HfMoN2 (space group P4/mmm) was studied in LDA, where its theoretical band gap equals 0.00 eV.

Within TPSS, Mg4HfTiO8 (space group P2221) (remark: doubtful) is found to have an average electron effective mass of 4.95 m_e.

Within PBE, ordered Na0.5Li0.5ScTe2 (space group P4/mmm) (remark: doubtful) is found to have a DOS within ~0.2 eV of E_F of 0.148 states/eV per atom.

PbSiSb2 (space group R3m) (P = 1 GPa) was studied in SCAN (remark: doubtful: the k-mesh, or the interpolation on it, may be too coarse), where its DOS within ~0.2 eV of E_F equals 0.356 states/eV per atom.

Within PBE+D3, a sheet of GaSe (+3% uniaxial strain in its plane, at right angles to a shortest lattice vector, other dimensions held) is found to have a conduction band minimum below the vacuum level of 4.22 eV.

Within PBEsol, FeP (space group P63/mmc) is found to have an average volume per atom of 11.5 Å3/atom. As measured, FeP (Pna21) has a volume of 11.65 Å³/atom (diffraction).

Within optB88-vdW, Hf2ZrTiSe8 (space group P-3m1) (+1.2% biaxial strain in the (0001) plane) is found to have a strain energy E_s of 2.947 meV per atom and a ⟨σ_∥⟩ (tension positive) of 1.512 GPa.

Within r²SCAN+rVV10, Fe5Co4Ni (space group P4/mmm) is found to have a magnetic moment per atom of 2.28 Bohr magnetons per atom. In the lab, Fe5Co4Ni (alloy, Im-3m) shows a saturation moment per atom of 2.126 μB (300 K, VSM saturation at room temperature).

Within r2SCAN, KBiHf2O6 (space group Amm2) is found to have a theoretical lowest direct band-gap energy E_dir of 4.446 eV.

ordered Ta0.5Nb0.5N (space group P3m1) was studied in PET-OMat-S (machine-learned potential), where its lowest Γ-point phonon frequency excluding acoustic modes (imaginary reported as negative) equals -46.21 cm⁻¹.

Within PBE, bcc In (I4/mmm symmetry prior to optimization) is found to have a ρ of 6.938 g/cm^3, an avg. NN distance r_NN of 3.293 Å, a length of lattice vector a of 3.802 Å and a minimum distance from In to any other atom of 3.293 Å. As measured, In (distorted ccp, I4/mmm) has a density of 7.31 g/cm³.

tetragonal CsO2 (space group I4/mmm) (at 6 GPa) was studied in LDA, where its lowest Γ-point phonon frequency excluding acoustic modes (imaginary reported as negative) equals 213.9 cm⁻¹.